{"formula": "Au2GaAlS4", "sg": "I-4", "xc": "GLLB-SC", "calculated electronic band gap [eV]": 1.16}
{"formula": "YScInN3", "sg": "Imm2", "xc": "rSCAN", "remark": "doubtful", "hole conductivity effective mass (directional harmonic mean) [m₀]": 0.627}
{"formula": "monoclinic InN8ScY6", "sg": "#12", "case": "+4.5% uniaxial strain along [100], other dimensions held", "xc": "SevenNet-0 (machine-learned potential)", "total energy per atom referenced to zero strain [meV/atom]": 25.32, "uniaxial tensile stress (negative in compression) [GPa]": 12.62}
{"formula": "2H-I2Pb", "sg": "#164", "case": "+1.5% biaxial strain in the (0001) plane", "xc": "rev-vdW-DF2", "V/N [Å³/atom]": 43.0, "expt.": "unstrained I2Pb (P-3m1): volume = 41.79 Å³/atom (diffraction)"}
{"formula": "tetragonal In2O2Te", "sg": "#139", "xc": "PW91", "calculated electronic band gap [eV]": 0.00}
{"formula": "orthorhombic Co5Pd", "sg": "#38", "case": "+1.5% biaxial strain in the (001) plane", "xc": "PET-OMat-S (machine-learned potential)", "V/N [Å³/atom]": 11.9}
{"formula": "hexagonal Fe12P7Ti2", "sg": "#174", "xc": "PBE", "largest on-site spin moment [μ_B]": 1.100}
{"formula": "monoclinic CdCu5O6", "sg": "#8", "xc": "revPBE+D3(BJ)", "density of electronic states g(E) within roughly 0.4 eV on either side of the Fermi level [states/eV per atom]": 0.893}
{"formula": "sulvanite-type Cu3S4Ta", "xc": "PBEsol", "lowest ω_opt(Γ) (< 0 if imaginary) [cm^-1]": 88.40, "relative permittivity ε_r (electronic contribution, averaged over directions)": 6.474, "orientationally averaged refractive index in the long-wavelength limit": 2.545, "extraordinary minus ordinary refractive index": 0.000, "expt.": "Cu3S4Ta (P-43m): refractive index = 2.45 (film, at 477 nm, optical interference fringes)"}
{"formula": "tetragonal AlCuMnZn", "sg": "#99", "case": "+1.12% shear strain between [100] and [001]", "xc": "PBE", "mean distance to the closest neighbouring atom [Å]": 2.592, "smallest first-neighbour distance of manganese [Å]": 2.573, "longest Mn–neighbour distance in the first coordination sphere [Å]": 2.763}
{"formula": "anatase TiO2", "sg": "I41/amd", "case": "-3% biaxial strain in the (110) plane, other dimensions held", "xc": "GW (G0W0 from PBE)", "calculated electronic band gap [eV]": 3.61, "expt.": "unstrained TiO2 (anatase, I41/amd): band gap = 3.2 eV (bulk value)"}
{"formula": "ThSi", "sg": "P63/mmc", "case": "started as NiAs type", "xc": "WC", "density of electronic states g(E) within roughly 0.2 eV on either side of the Fermi level [states/eV per atom]": 0.862, "mean Fermi velocity ⟨v_F⟩ [10⁵ m/s]": 3.622}
{"formula": "trigonal AsNbPTa", "sg": "#156", "case": "+2.4% shear strain between [11-20] and [0001]", "xc": "PBE", "remark": "doubtful", "mean Fermi velocity ⟨v_F⟩ [10⁵ m/s]": 2.902}
{"formula": "tetragonal AlW", "sg": "#123", "xc": "EAM (force field)", "remark": "doubtful: it relaxed to a cell whose proportions differ from the given one's by over 8%", "V/N [Å³/atom]": 17.4}
{"formula": "orthorhombic AlAs3Ga2", "sg": "#44", "case": "+1.6% biaxial strain in the (001) plane", "xc": "HSE06@PBE", "calculated electronic band gap [eV]": 1.36}
{"formula": "high quartz (O2Si)", "case": "+3% biaxial strain in the (0001) plane", "xc": "MS2", "calculated electronic band gap [eV]": 5.81, "expt.": "unstrained O2Si (quartz, P3121): band gap = 9.0 eV (approximate)"}
{"formula": "monoclinic FeO17Rb3Ti7", "sg": "#8", "xc": "PBE+U", "largest on-site spin moment [μ_B]": 4.290}
{"formula": "monoclinic Fe5Ni2Pt3", "sg": "#10", "xc": "PBE", "total magnetic moment per atom [μB per atom]": 1.60}
{"formula": "6H-SiC", "sg": "P63mc", "case": "-2.4% biaxial strain in the (11-20) plane", "xc": "PET-OMat-S (machine-learned potential)", "V/N [Å³/atom]": 10.1, "expt.": "unstrained SiC (6-layer polytype, P63mc): volume = 10.36 Å³/atom (diffraction)"}
{"formula": "tetragonal Hf3NbO8", "sg": "#121", "xc": "MACE-MPA-0 (machine-learned potential)", "lowest ω_opt(Γ) (< 0 if imaginary) [cm^-1]": 78.08}
{"formula": "monoclinic Na2NiO2", "sg": "#11", "xc": "vdW-DF-cx", "enthalpy of formation [eV per atom]": -1.27}
{"formula": "tetragonal AlCuTi2", "sg": "#123", "xc": "r2SCAN", "enthalpy of formation [eV per atom]": -0.25}
{"formula": "GeBiSbSe4", "sg": "I-4m2", "xc": "SCAN", "remark": "doubtful: it includes the strain energy of another functional's geometry", "enthalpy of formation [eV per atom]": -0.15}
{"formula": "monoclinic Co5Fe8Ni3", "sg": "#10", "case": "+1.6% biaxial strain in the (001) plane, other dimensions held", "xc": "PBEsol", "density of electronic states g(E) within roughly 0.4 eV on either side of the Fermi level [states/eV per atom]": 0.944, "spin polarization near the Fermi level [%]": -67.60, "largest on-site spin moment [μ_B]": 2.783}